W2S3Se [Cm], sheet, 3 layers; r2SCAN (remark: doubtful); ionization potential 4.63 eV
Pb3SnI8, sheet; r2SCAN+D3(BJ); ionization potential 6.11 eV
SnO2, (100) film, about 7 Å thick; LDA; ionization potential 8.32 eV
In3Al2AsSb4 [R3m], (11-20) surface, 4.4 Å film; PBE+D3(BJ); ionization potential 4.96 eV
Pb2Ge6S3Se5, sheet; PBEsol; ionization potential 4.85 eV
Ga3Al2As3Sb2 [I-4m2], (100) surface, 4.2 Å film; PBE; ionization potential 5.01 eV
Ge5Si [I-4m2], (100) surface, 6.1 Å film, hydrogen-capped; LDA; ionization potential 4.71 eV
AlTaO4 [C2/m], (100) surface, 17.4 Å film; PBE; ionization potential 7.66 eV
GeSe2 [Fdd2], (010) surface, 9.8 Å film; TPSS; ionization potential 5.74 eV
Hf2ZrTiS8 [C2/m], sheet, 1 layer; LDA; ionization potential 6.34 eV
HfZrPtS6, sheet; vdW-DF2; ionization potential 6.47 eV
HfTiO4 [I-4m2], (100) surface, 3.9 Å film; HSE06; ionization potential 8.28 eV
GeSiO4 [Cmmm], (100) surface, 9.2 Å film; PBE; ionization potential 7.77 eV
InCu3O2 [P2], (100) surface, 4.6 Å film; PBE+U; ionization potential 4.59 eV
KSb2 [C2/m], (010) surface, 8.4 Å film; r2SCAN; ionization potential 4.00 eV
Bi2Te3, sheet; HSE06; ionization potential 5.80 eV
orthorhombic GeS [Pnma], sheet, 2 layers; LDA; ionization potential 5.13 eV; vs experiment: GeS (orthorhombic (GeS-type, Pnma)): ionisation energy = 5.7 eV (photoemission)
SnSiO4 [P-42_1m], (100) surface, 6.8 Å film; HSE06@PBE; ionization potential 9.06 eV
SnGeSi4 [Imm2], (010) surface, 6.1 Å film, hydrogen-capped; PW91; ionization potential 4.65 eV
CdZn4SSe4 [Imm2], (100) surface, 4.1 Å film; HSE06@PBE; ionization potential 6.59 eV
ferroelectric NaNO2, (010) surface, 8.2 Å film; r2SCAN; ionization potential 6.52 eV
SiGe [P3m1], (11-20) surface, 6.0 Å film, hydrogen-capped; PBE; ionization potential 4.75 eV
AlNbO4 [Cmmm], (100) surface, 9.5 Å film; HSE06; ionization potential 7.28 eV
MgTe, (110) film, about 12 Å thick, with Se for the outermost Te; PW91; ionization potential 4.56 eV